ZrPtGe in F-43m, +2% biaxial strain in the (111) plane, other dimensions held by MACE-MPA-0 (machine-learned potential) → strain energy Es 17.35 meV/atom, average in-plane stress (tensile positive) 6.632 GPa
Li2CN2 in No. 139, -1% uniaxial strain along [001] by r2SCAN → computed Eg (direct) 4.047 eV
alpha-Ta2C in No. 164 by PBEsol → room-temperature resistivity 15 uOhm cm; vs experimental value: resistivity = 49 μΩ cm (293 K)
hcp Sc in P63/mmc by PBE → D(E) averaged from about 0.2 eV below to about 0.2 eV above EF 2.019 states/eV per atom, avg. Fermi velocity vF 2.277 10⁵ m/s
AlB2-type TiB2 in No. 191, -1% biaxial strain in the (0001) plane by r2SCAN → room-temperature resistivity 6 uOhm cm; vs experimental value: unstrained TiB2 (P6/mmm): resistivity = 6.4 μΩ cm (single crystal, 298 K)
brucite MgH2O2 by r²SCAN+D3(BJ) → computed band gap 5.3 eV
pyrite FeS2 in Pa-3 by PBE → enthalpy of formation -0.5 eV per atom; vs experimental value: formation enthalpy = -171.5 kJ/mol (298 K)
ScAlN2 in No. 160, +0.8% uniaxial strain along [1-100] by LAK (remark: doubtful: the k-points may have missed a band edge, or a crossing of bands) → electron effective mass 1.83 m0
ZnO, +2% biaxial strain in the (0001) plane, other dimensions held by Tersoff (force field) → strain energy Es 9.289 meV/atom, average in-plane stress (tensile positive) 6.064 GPa
quartz (SiO2) in No. 152, at 4 GPa by LAK → atomic volume 12 Å^3/atom; vs experimental value: SiO2 (P3221) at ambient pressure: volume = 12.56 Å³/atom (diffraction)
Cu, +3% uniaxial strain along [111] by r2SCAN → ρλ figure of merit for basal-plane transport 6.636 10⁻¹⁶ Ω m², ρ0λ along c 6.724 10⁻¹⁶ Ω m², strain energy Es 6.101 meV/atom, uniaxial stress (tension positive) 6.056 GPa
YB6 in No. 221, at 5 GPa by AM05 → computed band gap 0.0 eV
Ba3SrN2Br2 in No. 6 by PBEsol → atomic volume 27 Å^3/atom
CaMg2Sb2 in No. 12 by PBEsol → bulk modulus K 43 GPa
K2PtBr4 in P4/mmm, +2% biaxial strain in the (001) plane by r2SCAN → electron effective mass 0.78 m0
TiAgIr2 in No. 123, on the lattice of TiAgAl2 by LDA → computed band gap 0.0 eV
MgZnSe2 in No. 156, -1% biaxial strain in the (0001) plane by SevenNet-l3i5 (machine-learned potential) → atomic volume 25 Å^3/atom
YAuO2 in No. 194 by PET-OMat-S (machine-learned potential) → atomic volume 17 Å^3/atom
rock-salt NbC in No. 225 by RPBE+SOC → computed band gap 0.0 eV; vs experimental value: band gap = 0 eV (NaCl type, a metal, no gap)
MoVC in No. 156 by r2SCAN → D(E) averaged from about 0.2 eV below to about 0.2 eV above EF 0.471 states/eV per atom, avg. Fermi velocity vF 4.852 10⁵ m/s, GH 155.2 GPa, Young's modulus (Voigt–Reuss–Hill average) 388.4 GPa, elastic constant C11 512.2 GPa, elastic constant C12 120.3 GPa
ZnSiN2 in No. 166, +1.6% biaxial strain in the (0001) plane by PBEsol → bulk modulus K 226 GPa
half-Heusler LiZnAs in No. 216, at 16 GPa by PBEsol → computed band gap 0.7 eV; vs experimental value: LiZnAs (F-43m) at ambient pressure: band gap = 1.51 eV (300 K, optical absorption edge)
TiMoN2 in P-6m2, on the lattice of HfMoN2 by r2SCAN (remark: doubtful) → room-temperature resistivity 214 uOhm cm
Zn4SeS3 in No. 215 by GLLB-SC → computed band gap 3.3 eV